Calculated properties

HfNb2TiC4 (C2/m, monoclinic), under biaxial strain of +2.4% in the (001) plane | MACE-MPA-0 (machine-learned potential) | V/N 11.8 Å^3/atom
cubic K3Bi (Fm-3m, cubic) | PET-MAD-S 1.6 (machine-learned potential) | V/N 39.5 Å^3/atom [measured: K3Bi (P63/mmc): volume = 45.17 Å³/atom (diffraction)]
MgZn5O6 (R3) | rigid-ion Morse (force field) | V/N 11.7 Å^3/atom
Li2SiO3 (Cmc2_1, orthorhombic), under biaxial strain of -2.4% in the (100) plane | rigid-ion Morse (force field) | V/N 9.8 Å^3/atom [measured: unstrained Li2SiO3 (Cmc21): volume = 9.83 Å³/atom (298 K, diffraction)]
AgNO2 (Imm2), +2.4% uniaxial strain along [100] | r2SCAN+D3(BJ) | V/N 13.2 Å^3/atom [measured: unstrained AgNO2 (Imm2): volume = 14.10 Å³/atom (diffraction)]
InGaAl2O6 (Cm, monoclinic), under biaxial strain of +4.5% in the (010) plane | MACE-MPA-0 (machine-learned potential) | V/N 11.9 Å^3/atom
ScInN2 (Cm, monoclinic), uniaxial [010] strain of -2.25% | BLYP | V/N 12.7 Å^3/atom
HfMoCN (R3m, rhombohedral) | AM05 | V/N 10.8 Å^3/atom
CrN (I4/mmm), -4.5% biaxial strain in the (001) plane | PBEsol | V/N 7.8 Å^3/atom [measured: unstrained CrN (Fm-3m): volume = 8.92 Å³/atom (diffraction)]
HgZn2S2Se (Imm2, orthorhombic) | SevenNet-0+D3(BJ) (machine-learned potential) | V/N 22.5 Å^3/atom
MgZnO2 (Pmc2_1, orthorhombic), uniaxial [100] strain of +1.6% | rigid-ion Morse (force field) | V/N 11.9 Å^3/atom
SnCuPF (P4/mmm) | PET-MAD-S 1.6 (machine-learned potential) | V/N 17.4 Å^3/atom
PbMg3Se2Te2 (Pm, monoclinic) | SevenNet-l3i5 (machine-learned potential) | V/N 33.8 Å^3/atom
Nb2WVO8 (C2/m, monoclinic), under biaxial strain of +0.8% in the (100) plane | PBE (remark: not the ground state) | V/N 11.5 Å^3/atom
PbSi4Ge5 (I-4m2, tetragonal) | PBE | V/N 23.9 Å^3/atom
BiLaO3 (R3c, rhombohedral) | PBE | V/N 17.7 Å^3/atom